HSE06+D3 gives Ar [Pm-3n] (remark: doubtful: two programs disagree under rVV10) an average volume per atom of 45.3 Å3/atom.
LDA predicts that GaAsO4 [C2221] has an average volume per atom of 13.8 Å3/atom. As measured, GaAsO4 (P3121) has a volume of 13.63 Å³/atom (293 K, diffraction).
MACE-MPA-0 (machine-learned potential) gives BaPtNi [Imma] an average volume per atom of 20.6 Å3/atom.
PBEsol predicts that In4P3N [R3m] has an average volume per atom of 22.8 Å3/atom.
r2SCAN+rVV10 predicts that Al4As3Sb [Pmm2] (+1% biaxial strain in the (001) plane) has an average volume per atom of 24.5 Å3/atom.
r2SCAN predicts that HfTi2GeO8 [Imm2] has an average volume per atom of 10.7 Å3/atom.
PBEsol+D3(BJ) gives In2GaP3 [P3m1] (-0.75% biaxial strain parallel to (0001)) an average volume per atom of 22.8 Å3/atom.
EAM (force field) predicts that Pt3Au2 [P-3m1] has an average volume per atom of 15.9 Å3/atom.
HSE06 predicts that Mg2SSe [R-3m] (+1% biaxial strain parallel to (0001)) has an average volume per atom of 19.1 Å3/atom.
PBEsol gives SrTaP2O8 [C2/m] an average volume per atom of 13.5 Å3/atom.
SOGGA11 gives SrMo2Si2C [P4/mmm] an average volume per atom of 16.9 Å3/atom.
r2SCAN gives CsLaSeTe [R3m] an average volume per atom of 40.0 Å3/atom.